Calculated properties

[MVS] Cs1 Ge1 O1 (I4/mmm): calculated band gap = 0.0 eV
[DFT-PBEsol] Co1 La1 Pd1 Sb2 (P4/nmm): calculated band gap = 0.0 eV
[DFT (r2SCAN)] Lu1 Nb1 O6 Sr2 (C2/m), on the lattice of Sr2LaNbO6: calculated band gap = 3.5 eV
[DFT-PBEsol] F6 Mg1 Sn1 (R-3), at 10 GPa: calculated band gap = 5.3 eV
[hybrid DFT (HSE06)] Au3 Mo1 (R-3m): calculated band gap = 0.0 eV
[hybrid DFT (HSE06)] KTaO3 (Pm-3m), +0.75% shear strain between [110] and [001]: calculated band gap = 3.5 eV; vs experimental value: KTaO3 (Pm-3m): band gap = 3.6 eV (n-type)
[DFT-PBEsol] Ba1 S3 Si1 (C2/m): calculated band gap = 2.7 eV
[LC-ωPBE] HgZn2Cd2STe4 (P1), P1 order with 56% unlike pairs: calculated band gap = 5.9 eV
[hybrid DFT (HSE06)] Co1 Sn2 (I4/mcm): calculated band gap = 0.0 eV
[optB86b-vdW] Ba6SnO8 (Fm-3m), +3% biaxial strain in the (001) plane: calculated band gap = 1.2 eV
[DFT (r2SCAN)] Cd1 In4 Se7 (C2/c), on the lattice of CdGa4Se7: calculated band gap = 0.9 eV
[r²SCAN50] In2GaSe2S (P3m1): calculated band gap = 3.6 eV
[r²SCAN50] S2 Te1 (P212121): calculated band gap = 3.8 eV
[hybrid DFT (HSE06)] Fe13 Ge3 (Pm-3m), +1.5% biaxial strain in the (001) plane: calculated band gap = 0.0 eV
[WC] antiperovskite Ba3SnO, -1.5% uniaxial strain along [001]: calculated band gap = 0.0 eV
[hybrid DFT (HSE06)] Ba1 Mn4 P4 Y1 (P4/mmm), at 1.5 GPa: calculated band gap = 0.0 eV
[hybrid DFT (HSE06)] 4H-SiC, started as P63mc: calculated band gap = 3.1 eV; vs experimental value: band gap = 3.1 eV (4H, 298 K)
[hybrid DFT (HSE06)] Ag1 Ca1 Sn2 (P4/nmm), on the lattice of CaAgBi2: calculated band gap = 0.0 eV
[HISS+SOC] Ag5 Mg1 (C2/m): calculated band gap = 0.0 eV
[r²SCAN+SOC] Ag3 Hf3 Hg2 Mg1 Ti3 (Cmm2): calculated band gap = 0.0 eV
[hybrid DFT (HSE06)] La2RhCuB2N2 (P-4m2): calculated band gap = 0.0 eV
[WC] I4 Na2 Pb1 (Cmmm): calculated band gap = 2.8 eV
[hybrid DFT (HSE06)] Cl1 F1 Yb1 (P4/nmm) (remark: doubtful: two programs disagree under PBEsol; 4f levels left out): calculated band gap = 7.5 eV
[DFT-PBEsol] rock-salt NaF (Fm-3m), +0.8% biaxial strain in the (001) plane: calculated band gap = 6.1 eV; vs experimental value: unstrained NaF (Fm-3m): band gap = 11.5 eV
[hybrid DFT (HSE06)] RbLaS2 (R-3m): calculated band gap = 3.5 eV; vs experimental value: RbLaS2 (R-3m): band gap = 3.84 eV (doped, band edge in photoluminescence excitation)
[LDA (VWN)] Al4 Ti3 (I4/mmm): calculated band gap = 0.0 eV
[DFT-PBEsol] Ca2MnS3 (C2/m): calculated band gap = 0.9 eV
[OFR2] Al3 Ru4 Ta1 (P4/mmm): calculated band gap = 0.0 eV
[hybrid DFT (HSE06)] Ag1 Au1 Cu2 In8 (I4/mmm): calculated band gap = 0.0 eV
[HSEsol] Br2 Fe1 I2 Li1 (C2), +1.5% biaxial strain in the (001) plane, other dimensions held: calculated band gap = 2.6 eV
[hybrid DFT (HSE06)] Al1 As4 B3 (R3m), +3% uniaxial strain along [1-100]: calculated band gap = 0.7 eV
[hybrid DFT (HSE06)] F6 K1 Mn1 V1 (P312): calculated band gap = 3.6 eV